DFT results

According to GFN1-xTB (tight binding), Al3InP4 (space group P-43m) (+1% biaxial strain in the (001) plane, other dimensions held) (remark: without LO-TO splitting) has a maximum zone-center phonon frequency (no LO-TO splitting) of 347 cm⁻¹. According to PBEsol, F6 In1 Sc1 Tl2 (space group Fm3̄m) has an average volume per atom of 18.5 Å3/atom. At the PBEsol level, B2 Os2 Th1 (space group Fddd) (ε_biax = +1.5% in the (010) plane) shows a lowest zone-centre optic mode frequency (negative when imaginary) of 60.82 cm⁻¹. According to r2SCAN, C2 Hf1 Mo1 (space group P4/mmm) has a DOS near E_F (about ±0.2 eV) of 0.381 states/eV per atom and an average v_F of 6.992 10⁵ m/s. According to PBEsol, Pt3LiPd (space group Cm) has a ρ of 16.14 g/cm3 and a mean NN distance of 2.676 Å. According to LDA, Na2 Nb1 O6 Ta1 (space group R3̄) (-3% uniaxial strain parallel to [0001]) has an average volume per atom of 11.3 Å3/atom. According to PBEsol+D3(BJ), As3 Ga5 In1 P3 (space group Cm) has a calculated lowest direct band-gap energy E_dir of 0.693 eV. At the PBEsol level, Cu3Ni3In2Sb2 (space group Pmm2) (on the lattice of Pd3Ni3In2Sb2) shows a calculated band gap of 0.00 eV. At the revPBE+D3 level, Au1 Cl3 Li2 (space group Cmcm) shows an effective mass of electrons of 0.69 mₑ. According to PBEsol, O5 Si1 W1 (space group Pm) (ε_biax = +1% in the (001) plane) has an E_strained − E_unstrained of 0.371 meV atom⁻¹ and an average of the two in-plane principal stresses (tension taken as positive) of 0.798 GPa. At the PBE level, C1 Ge1 Si2 (space group R3m) (ε_biax = +0.5% in the (0001) plane) shows a cell parameter a of 3.476 Å, a c lattice constant of 17.81 Å, a ρ of 3.764 g/cm3, a mean NN distance of 2.048 Å, a shortest bond length from C to its first coordination sphere of 1.915 Å and a longest C bond length in the first coordination shell of 2.078 Å. According to rev-vdW-DF2, Ni1 P2 Se6 Si1 (space group C2) has a magnetic moment per atom of 0.13 Bohr magnetons per atom. According to MACE-MPA-0 (machine-learned potential), Al1 Mn2 Sb1 (space group P2₁) has an average volume per atom of 15.2 Å3/atom. At the MACE-MPA-0+D3(BJ) (machine-learned potential) level, Se1 Te1 W1 (space group P6₃mc) shows a lowest zone-centre optic mode frequency (negative when imaginary) of 20.08 cm⁻¹. According to r2SCAN, Mg3 S5 Se1 Zn3 (space group P3m1) (uniaxial [112̄0] strain of -2.25%, laterally clamped) has a directionally averaged hole effective mass (harmonic mean) of 0.480 mₑ, an E_strained − E_unstrained of 3.877 meV atom⁻¹ and a uniaxial stress (tension positive) of -2.482 GPa. According to MACE-MPA-0 (machine-learned potential), Al3 In1 O6 (space group Cm) (remark: without LO-TO splitting) has a maximum zone-center phonon frequency (no LO-TO splitting) of 800 cm⁻¹. At the PBEsol level, Zr3N4 (space group Fd-3m) shows an average volume per atom of 13.4 Å3/atom. In experiments on Zr3N4 (I-43d), the volume is 10.94 Å³/atom (diffraction). At the HSE03 level, a sheet of O2 Sn1 shows a calculated lowest direct band-gap energy E_dir of 4.388 eV. At the HSE06@PBE level, In2TeS (space group P2/m) shows a calculated band gap of 0.78 eV. At the r2SCAN level, scheelite-type ZrSiO₄ (ε_biax = +2% in the (100) plane) shows a calculated band gap of 4.66 eV. Measurements on unstrained ZrSiO4 (phase not stated) find a band gap of 6.5 eV. According to SevenNet-l3i5+D3(BJ) (machine-learned potential), Cd2 Mg1 O6 Sn3 (space group P4mm) (pressurized to 1.5 GPa) has an average volume per atom of 15.0 Å3/atom. At the LDA level, MgCuO2 (space group P4mm) (remark: doubtful: it relaxed to a cell whose proportions differ from the given one's by over 8%) shows a formation energy of -1.64 eV/atom. At the r2SCAN level, Fe1 Ni6 Pt1 (space group P4/mmm) shows a DOS near E_F (about ±0.2 eV) of 0.986 states/eV per atom, an electron spin polarization in an energy window around E_F of -67.70 % and a highest spin magnetic moment among all atomic sites of 3.090 Bohr magnetons. According to PBE+D3(BJ), Ga4 Se3 Te1 (space group P3m1) (-2.4% uniaxial strain parallel to [112̄0]) has a mean strain normal to the load axis of 0.511 %. According to MEAM (force field), CoFeNi2 (space group P4mm) has a shear modulus (VRH average) of 74.19 GPa, an E_VRH of 197.1 GPa, a C11 of 348.3 GPa, a C12 of 82.92 GPa, a C13 of 147.4 GPa and a C33 of 274.7 GPa. According to PBE+U, H2 Nb1 O6 Ta1 (space group R3) has an average volume per atom of 9.2 Å3/atom. At the PBE+U level, Ge1 O6 Pb1 Ti2 (space group P4/mmm) (at the lattice parameters of PbGeHf₂O₆) (remark: doubtful) shows a directionally averaged hole effective mass (harmonic mean) of 1.178 mₑ. According to PET-OMat-S (machine-learned potential), C4 Mo1 Ta1 W2 (space group Amm2) has an average volume per atom of 10.8 Å3/atom. At the r2SCAN level, N4 Nb3 V1 (space group R3̄m) (pressurized to 16 GPa) shows an average volume per atom of 9.8 Å3/atom. According to PET-OMat-S (machine-learned potential), Co3 Ni2 Si10 (space group C2/m) (uniaxial [100] strain of -3%, laterally clamped) has an E_strained − E_unstrained of 9.857 meV atom⁻¹ and a uniaxial stress (tension positive) of -8.614 GPa. According to PBE, B1 N1 (space group F4̄3m) (remark: without LO-TO splitting) has a maximum zone-center phonon frequency (no LO-TO splitting) of 1026 cm⁻¹. As measured, B1 N1 (F-43m) has a highest zone-centre phonon of 1054 cm⁻¹. At the PBEsol level, a sheet of Hf1 Se4 W1 shows a workfunction of 5.59 eV.